Computed values

| formula | symmetry | case | functional | remark | result | observed |
|---|---|---|---|---|---|---|
| CsCl-type RuSi | Pm-3m | neutral Si vacancy, 32-atom cell, Si-rich | PET-MAD-S 1.6 (machine-learned potential) | - | E_f 1.20 eV | - |
| CaMgWMoO8 | I-4 | - | PET-OMat-S (machine-learned potential) | - | V/N 12.4 Å³ per atom | - |
| Y2OTe2(11-20) surface | P-6m2 | 4.0 Å thick layer | DFT-r2SCAN | doubtful: it includes the strain energy of another functional's geometry | E_surf 0.58 J/m^2 | - |
| Na2Te(010) surface | Pnma | 7.2 Å thick layer | PBE0@PBE | - | calculated energy band gap 3.03 eV | - |
| Ga2Al4PAs5 | Cm | neutral Al vacancy (site 4 of 4), 36-atom cell | DFT-PBEsol | doubtful | net spin magnetisation per cell 0.248 Bohr magnetons; largest single-site spin moment (m_max) 0.043 Bohr magnetons | - |
| MgZn2O3 | P3m1 | neutral O vacancy defect (site 5 of 6), 36-atom supercell, referenced to the pure elements | DFT-PBEsol | doubtful: it includes the strain energy of another functional's geometry | E_f 5.48 eV | - |
| Ti2CoAuGe2 | Pmn2_1 | - | DFT-PBEsol | - | enthalpy of formation -0.53 eV/atom | - |
| MoPt | Pmma | (001) surface, 14.7 Å film | DFT (LDA) | - | work function 5.44 eV | - |
| greenockite (CdS) | - | (10-10)-oriented surface, 18.1 Å thick layer | vdW-DF2 | - | E_vac − E_CBM 4.86 eV | CdS (P63mc): electron affinity 4.5 eV |
| ordered WSi1.5Ge0.5(010) surface | Amm2 | 9.2 Å thick layer | DFT-PBE | - | work function 4.38 eV | - |
| Mg2ZnO3 | I4/mmm | neutral antisite Mg on the Zn sublattice, 30-atom supercell at +0.75% equibiaxial strain parallel to (001), pure elements as reservoirs | DFT-PBEsol | - | E_f -2.86 eV | - |
| CoCuSn2(10-10) surface | P-3m1 | 10.3 Å thick layer | DFT-r2SCAN | - | work function 4.35 eV | - |
| ordered K0.5Na0.5Ta0.5Nb0.5O3 | F-43m | - | DFT-PBE | - | density 5.593 g/cm^3; average distance from each atom to its closest neighbor 2.166 Å; mean interatomic distance between potassium and its 12 nearest neighbouring atoms 2.830 Å; mean interatomic distance between sodium and its 12 nearest neighbouring atoms 2.830 Å | - |
| In2Ga2AlSb5 | R3m | (11-20) surface, 6.8 Å film | revTPSS | - | E_vac − E_CBM 4.58 eV | - |
| ordered Mg0.8Cd0.2S(100) surface | I-4m2 | 4.0 Å thick layer | DFT-PBEsol | - | calculated energy band gap 2.92 eV | - |
| Ta2ZnS4 | P-3m1 | 2D sheet, 2-layer | DFT-r2SCAN | doubtful | work function 5.26 eV | - |
| In2Ga2GeO8 | P1 | substitutional Hg on the Ga site (6-fold site), on 1 of 4 sublattice sites | HSE06@PBE | - | calculated HOMO-LUMO energy gap ΔEHL 1.370 eV; net spin magnetisation per cell 1 Bohr magnetons; largest single-site spin moment (m_max) 0.203 Bohr magnetons | - |
| HgB2CSi | Pmn2_1 | - | DFT (LDA) | - | enthalpy of formation 0.46 eV/atom | - |
| ScCu2InO4(010) surface | C2/m | 6.5 Å thick layer | PBEsol+U | - | ionization potential 4.81 eV | - |
| α-cristobalite GeO2(001) surface | P4_12_12 | 9.1 Å thick layer | DFT-PBE | - | ionization potential 8.09 eV | - |
| pyrite-type PtP2 | - | - | DFT-PBEsol | - | calculated width of the largest electronic gap close to EF 1.135 eV; calculated HOMO-LUMO energy gap ΔEHL 1.135 eV | - |
| hcp Fe | P63/mmc | - | DFT-r2SCAN | - | density of electronic states g(E) within roughly 0.2 eV on either side of the Fermi level 1.135 states/eV per atom; average Fermi velocity 3.887 10⁵ m/s | - |
| TiAl2 | Cmmm | - | PET-OMat-S (machine-learned potential) | - | V/N 15.9 Å³ per atom | volume 16.09 Å³/atom (diffraction) |
| zinc blende BP | - | neutral antisite B on the P sublattice, periodic cell with 54 atoms | DFT-PBE | - | avg. 1NN radial relaxation around the defect (+ outward, − inward) -0.133 Å; maximum host-atom displacement 0.133 Å | - |
| ordered W0.6Mo0.4(010) surface | Fmmm | 8.9 Å thick layer | DFT-PBEsol | doubtful | density of electronic states g(E) within roughly 0.2 eV on either side of the Fermi level 0.843 states/eV per atom | - |
| ordered Hf0.5Ti0.5O2 | C2 | - | CHGNet 0.3.0 (machine-learned potential) | - | V/N 13.0 Å³ per atom | - |
| RuFe2Co3 | P4/mmm | - | DFT-PBEsol | - | lattice parameter along the a axis 2.726 Å; cell length c 9.070 Å; density 9.595 g/cm^3; average distance from each atom to its closest neighbor 2.422 Å; mean interatomic distance between cobalt and its 12 nearest neighbouring atoms 2.543 Å | - |
| NbWSi4(010) surface | P2_1/m | 4.6 Å thick layer | DFT-PBE | - | calculated energy band gap 0.00 eV | - |
| NbSSe | Pm | 2D sheet, 2-layer | PBE+D3(BJ) | - | cleaving energy 0.60 J/m^2 | - |
| LiAgCO3 | P21 | - | DFT-PBEsol | - | density 4.289 g/cm^3; average distance from each atom to its closest neighbor 1.537 Å; lattice parameter along the a axis 3.137 Å; lattice constant b 9.042 Å; cell length c 4.847 Å; lattice parameter β (conventional cell) 100.2 degrees | - |
| 3R-MoSe2 | - | 2D sheet, 1-layer | PET-OMAD-S+D3(BJ) (machine-learned potential) | - | cleaving energy 0.87 J/m^2 | - |
| ordered NbSe1.5Te0.5 | P3m1 | substitutional Bi on the Se site (site 3 of 3), doped with 16.7% bismuth | DFT-PBE | doubtful: the average over energy may be far from the value at the Fermi level itself, and can even change the other way | density of electronic states g(E) within roughly 0.4 eV on either side of the Fermi level 0.724 states/eV per atom | - |